DFT results

ordered K₂.₅Li₂.₅Sb [P3̄m1, trigonal] was studied in r2SCAN, where its formation enthalpy equals -0.4 eV per atom.
Within r2SCAN, Ba1 Na2 O1 S4 U1 [Pm, monoclinic] is found to have a formation enthalpy of -1.9 eV per atom.
Within r²SCAN, from the Fermi surface, Sc2 Si2 Zr1 [P4/mbm, tetragonal] is found to have an average plasma frequency ωp of 2.72 eV.
Al2 O7 Sb2 Tl2 [P3̄m1, trigonal] was studied in HSE06, where its calculated band-gap energy equals 4.1 eV.
Within r2SCAN, C2 Hf3 Nb1 Pb2 [P3m1, trigonal] is found to have a formation enthalpy of -0.6 eV per atom.
Within r²SCAN with the coupling to phonons, K1 Nb4 O6 [P4/mmm, tetragonal] is found to have an electronic heat capacity coefficient γel (r2SCAN functional) of 10.93 mJ/(mol K²).
zircon-type ScPO4 [I41/amd] was studied in HSE06, where its average volume per atom equals 10 Å³/atom. In experiments on it, the volume is 10.50 Å³/atom (diffraction).
Within r2SCAN, orthorhombic indium monosulfide [Pnnm, orthorhombic] is found to have a hole effective mass in the heaviest direction of 0.87 m_e, a vertical energy spacing from the valence band edge to the next band below of 0.97 eV, a minimum energy separation to the next conduction band for states near the CBM of 0.64 eV and a minimum splitting between the top two valence bands near the VBM of 0.57 eV.
Cu2 Na1 O4 V1 [I4̄2m, tetragonal] was studied in HSE06, where its calculated smallest direct gap equals 2.18 eV.
Within PBE0, Au1 Ca1 Cl3 [P2/m, monoclinic] is found to have a calculated smallest direct gap of 6.03 eV, a calculated band gap with SOC of 5.42 eV and a density of 3.65 g/cm^3.
Within r²SCAN+rVV10, Bi1 Ca2 Te4 Tl1 [Pmmm, orthorhombic] is found to have a formation enthalpy of -1.1 eV per atom.
Al1 Li8 N1 [P3m1, trigonal] was studied in r2SCAN, where its solar absorptance of a flat surface equals 9 %, its −Re(ε)/Im(ε) at a wavelength of 800 nm equals 7.16, its power reflection coefficient at 800 nm equals 93 %, its T_vis (daylight, 10 nm thick film) equals 79 %, its polarization contrast in reflectance at 800 nm equals 5 points and its intermediate-to-maximum principal plasma frequency ratio equals 1.
Within r2SCAN, Ba1 In6 [Cmmm, orthorhombic] is found to have a total magnetic moment per atom of 0.0 Bohr magnetons per atom.
RhH (rhodium monohydride) [F4̄3m, cubic] was studied in r2SCAN, where its total magnetic moment per atom equals 0.3 Bohr magnetons per atom.
Within r²SCAN+rVV10, TlInSe₂ (thallium indium diselenide) [Pmmn, orthorhombic] is found to have an average volume per atom of 27 Å³/atom. As measured, TlInSe2 (I4/mcm) has a volume of 27.77 Å³/atom (diffraction).
H1 K1 O3 Te1 [P1, triclinic] was studied in r²SCAN+rVV10, an upper bound, where its energy gain from the polar distortion equals -2.6 meV per atom.
Within r2SCAN, Cs1 O4 Rb1 Se1 [C2/m, monoclinic] is found to have a density of 4.17 g/cm^3, an energy above the lowest-energy combination of other phases of 34 meV per atom and a crystal binding energy relative to isolated atoms of 3.71 eV per atom.
AgTaO₃ (silver tantalate) [R3̄c, rhombohedral] was studied in HSE06, where its calculated smallest direct gap equals 3.54 eV and its calculated band gap with SOC equals 3.40 eV.
Within r2SCAN, TiAl3-type TaPd₃ is found to have a density of 13.68 g/cm^3, a crystal binding energy relative to isolated atoms of 5.55 eV per atom and a N(EF) of 0.33 per eV per atom.
Within r2SCAN, Tl2In [I4/mmm] is found to have a total magnetic moment per atom of 0.0 Bohr magnetons per atom.
Cr1 F5 Li2 [C2/m, monoclinic] was studied in r²SCAN+U, where its density equals 2.98 g/cm^3 and its energy above the lowest-energy combination of other phases equals 29 meV per atom.
Within the Bethe-Salpeter equation (on r²SCAN's bands), KCaI₃ (potassium calcium iodide) [R3c, rhombohedral] is found to have a BSE binding energy of the lowest singlet exciton of 0.969 eV, an energy of the first bright exciton relative to the lowest singlet exciton of 30 meV, an offset above S1 of the lowest singlet exciton that is not optically dark of 0.000 meV, a total oscillator strength of the first bright excitonic transition of 0.27 per nm³, an oscillator strength of the first bright exciton along its strongest polarization direction of 0.4 per nm³ and a singlet–triplet exchange splitting of the lowest exciton of 188.4 meV.
chalcopyrite lithium gallium telluride was studied in the Wannier-Mott model (on r²SCAN's masses and permittivity), where its Wannier-Mott exciton radius equals 20.9 Å and its exciton binding energy Eb (Wannier–Mott model) equals 0.052 eV.
As1 Ga3 S3 [Pmn2₁, orthorhombic] was studied in r²SCAN with spin-orbit coupling, where its r²SCAN conduction-band-edge Rashba constant equals 0.01 eV Å and its ΔE_valley (VBM, r2SCAN) equals 0.000 meV.
Within r2SCAN, Be3 Dy1 Pt2 [P6/mmm, hexagonal] is found to have an energy above the lowest-energy combination of other phases of 85 meV per atom and a N(EF) of 0.32 per eV per atom.
Within r2SCAN, BaPb [Cmcm] is found to have a total magnetic moment per atom of 0.0 Bohr magnetons per atom.
MoO₃·H₂O [C2, monoclinic] was studied in PBEsol, where its density equals 3.58 g/cm^3. Experiment gives H2MoO4 (phase not stated) a density of 3.112 g/cm³.
Cs2 I6 Mn1 [Fm3̄m, cubic] was studied in r²SCAN+rVV10, where its average volume per atom equals 40 Å³/atom.
K4 Nb3 O12 Sb1 [R3m, rhombohedral] was studied in r2SCAN, where its static dielectric constant κ equals 36.
Within HSE06, BiSI (bismuth sulfoiodide) [P4/mmm, tetragonal] is found to have a calculated smallest direct gap of 0.48 eV. When BiSI (Pnma) is measured, the smallest direct gap is 1.63 eV (room-temperature photoluminescence peak).
Within r2SCAN, Al1 Au1 Se4 Si1 [I4̄, tetragonal] is found to have an average volume per atom of 25 Å³/atom.
Within r2SCAN, As2 Co1 Zr2 [P6₃/mmc, hexagonal] is found to have a formation enthalpy of -1.0 eV per atom.